DFT results

Q: What does DFT (LDA) give for ordered In0.5Al0.5ScO3 (R3, No. 146) (biaxial ε∥ = +0.5%, (0001) plane)?
A: The average electron effective mass is 0.49 m0.

Task: estimate the DFT-PBEsol result for ordered Mg0.5Zn0.5CuO2 (P3m1, No. 156).
Answer: DOS near EF (about ±0.2 eV) 0.754 states/eV per atom

Q: What does MACE-MPA-0+D3(BJ) (machine-learned potential) give for In2GaScAs4 (P3m1)?
A: The min. optical phonon freq. at Γ (imag. as negative) is 27.10 cm-1.

Task: estimate the DFT-PBE result for an isolated sheet of ZrMoSe4 (remark: doubtful).
Answer: DOS near EF (about ±0.2 eV) 0.653 states/eV per atom

Task: estimate the DFT-PBE result for ordered Nb0.5Ta0.5Al2 (Imma, No. 74).
Answer: volume per atom 16 Å³ per atom

Q: What does DFT-PBEsol give for ordered Ta0.5Nb0.5P (Pmm2, No. 25) (under uniaxial strain of +1% in the [010] direction)?
A: The ΔE vs. the undeformed cell is 1.234 meV/atom and the σ_uniaxial (tensile > 0) is 2.651 GPa.

Task: estimate the TPSS result for rock salt SiC (biaxial ε∥ = +3%, (001) plane).
Answer: calculated bandgap energy 0.0 eV
In the lab, unstrained SiC (4H, P63mc) shows a band gap of 3.26 eV (below 5 K).

Q: What does DFT-PBEsol give for SrTiO3 (Imma)?
A: The volume per atom is 12 Å³ per atom.
Measurements on SrTiO3 (Pm-3m) find a volume of 11.85 Å³/atom (diffraction).